Simulation summary

formula & space group & case & functional & remark & result & expt. \\
\hline
Ta2Si (ditantalum silicide) & I4/mcm & ε_[110] = +0.8%, uniaxial & r²SCAN+SOC & - & volume per atom 16.1 Å3/atom & - \\
Fe2BiNbO6 & R3 & - & r²SCAN+rVV10 & - & max. atomic spin moment m_s 3.675 Bohr magnetons & - \\
In2B2PAsSb2 & Amm2 & - & MS1 & - & formation energy 0.23 eV atom⁻¹ & - \\
Ca4Al2Ge2AsP & Pm & - & MACE-MPA-0 (machine-learned potential) & - & isotropic shear modulus μ (Hill approximation) 22.58 GPa; aggregate Young's modulus Y (VRH) 58.22 GPa; Hill-averaged Poisson ratio 0.289; polycrystalline longitudinal sound velocity 4.905 km s⁻¹; polycrystalline transverse sound velocity 2.671 km s⁻¹; Debye temperature derived from elastic moduli 305.7 K & - \\
Hf2N2Se & P63/mmc & - & PET-OMat-S (machine-learned potential) & without LO-TO splitting & ω_max(Γ) 641 1/cm & - \\
Mn6NO & R-3 & - & r2SCAN meta-GGA & not the ground state; doubtful & crystallographic density D_x 7.867 g cm⁻³; mean nearest-neighbor separation 1.858 Å; unit-cell parameter a 4.535 Å; lattice parameter c 12.79 Å; average of the 2 shortest interatomic distances from the Mn site 1.873 Å & - \\
TiNi5Cu2 & I4/mmm & biaxially strained by +1.6% in the (001) plane, cell otherwise fixed & HSE06 hybrid DFT & - & DOS near E_F (about ±0.2 eV) 0.228 states/eV per atom; E_strained − E_unstrained 6.599 meV per atom; half-trace of the in-plane stress tensor (compression negative) 5.672 GPa & - \\
scheelite-type LuVO4 & I41/a & - & B1WC & - & calculated lowest direct bandgap 3.976 eV & LuVO4 (I41/amd): band gap = 3.79 eV (normal-incidence reflectance maximum) \\
MnZn2WO6 & P1 & parallel magnetic moments & optPBE-vdW & - & max. atomic spin moment m_s 4.266 Bohr magnetons & - \\
Cr2TaNbC4 & R-3m & R-3m site ordering, fraction of unlike pairs = 20% & DFT (PBEsol) & - & DOS near E_F (about ±0.4 eV) 0.578 states/eV per atom; spin polarisation near the Fermi level 26.42 %; max. atomic spin moment m_s 1.354 Bohr magnetons; total energy with respect to the R-3m configuration with 40% unlike-atom pairs 6.116 meV per atom & - \\
wurtzite mercury sulfide & - & - & PBE0 & - & volume per atom 26.0 Å3/atom & HgS (F-43m): volume = 25.05 Å³/atom (diffraction) \\
cubic double perovskite strontium aluminum niobate & - & biaxially strained by +3% in the (001) plane, cell otherwise fixed & DFT (PBEsol) & - & E_strained − E_unstrained 25.05 meV per atom; half-trace of the in-plane stress tensor (compression negative) 10.66 GPa & - \\
C9H9NO2 & P-1 & - & HSE06+D3 & - & volume per atom 9.0 Å3/atom & volume = 9.20 Å³/atom (150 K, diffraction) \\
LiICl2 & P63/mmc & under 2 GPa & N12-SX & - & calculated bandgap energy 1.83 eV & - \\
Rb2MgH4 & I4/mmm & - & HSE06 hybrid DFT & - & volume per atom 17.5 Å3/atom & - \\
Sc2GeTe4 & Fd-3m & - & DFT (PBEsol) & - & formation energy -0.82 eV atom⁻¹ & - \\